V<sub>2</sub>Nb<sub>2</sub>CN in P3m1, trigonal; MACE-MPA-0 (machine-learned potential); Hill shear modulus: 87.81 GPa; Young's modulus (Voigt–Reuss–Hill average): 235.8 GPa; elastic modulus C<sub>11</sub>: 387.0 GPa; elastic modulus C<sub>12</sub>: 170.3 GPa; elastic modulus C<sub>13</sub>: 175.9 GPa; elastic modulus C<sub>33</sub>: 433.5 GPa
Mn<sub>4</sub>C<sub>3</sub>O in R-3m, rhombohedral; HSE; cell volume per atom: 9.5 Å3/atom
Cu<sub>3</sub>AgZn<sub>2</sub>Si<sub>2</sub>Te<sub>8</sub> in C2, monoclinic, -0.5% isotropic strain within the (010) plane; r²SCAN; strong-absorption onset (α = 10 μm⁻¹): 1.512 eV; 589 nm reflectivity: 30.41 %; real refractive index (589 nm): 3.320; absorption index k at 589 nm: 0.648; real refractive index (193 nm): 1.692; absorption index k at 193 nm: 2.165
C<sub>4</sub>H<sub>10</sub>Cl<sub>2</sub>N<sub>6</sub>O<sub>4</sub>Zn in P2<sub>1</sub>/c, monoclinic; DD-RSH-CAM; calculated smallest direct gap: 8.862 eV
Co4N in Pm-3m, +2.25% biaxial strain in the (001) plane, other dimensions held; AM05; calculated E<sub>g</sub>: 0.00 eV
Pb<sub>5</sub>SSe<sub>3</sub>Te in I4mm, tetragonal; mBEEF; electron effective mass: 0.45 m0
Hg<sub>2</sub>GeTe<sub>4</sub> in I-42m, tetragonal; HSE; calculated E<sub>g</sub>: 1.16 eV; vs measured: Hg2GeTe4 (I-4): band gap = 0.4 eV (polycrystal, Goldsmid-Sharp estimate from the measured Seebeck maximum)
Pt2Cu7 in P-31m; GGA-PBEsol (remark: without LO-TO splitting); highest optical phonon frequency at Γ: 247 cm⁻¹
Ga<sub>2</sub>PSb in P3m1, trigonal, ordered, space group P3m1, 38% unlike pairs; GGA-PBEsol; formation energy per atom: -0.17 eV/atom
NbC in F-43m, cubic; OFR2; cell volume per atom: 14.0 Å3/atom; vs measured: NbC (Fm-3m): volume = 11.16 Å³/atom (diffraction)
BaSrZrS<sub>4</sub> in P2<sub>1</sub>/m, monoclinic; HSE; formation energy per atom: -2.00 eV/atom
Na2LiFeH6 in Fm-3m; PET-OMat-S (machine-learned potential); bulk modulus K: 40 GPa